{"formula": "Sn₃Si₆C", "sg": "Imm2, #44", "case": "+3% biaxial strain parallel to (001)", "xc": "r²SCAN", "V/N [Å^3/atom]": 22.5}
{"formula": "CdSnF₆ (cadmium tin fluoride)", "sg": "P312, #149", "xc": "r²SCAN+D3(BJ)", "V/N [Å^3/atom]": 14.4, "measured": "CdSnF6 (R-3): volume 15.06 Å³/atom (diffraction)"}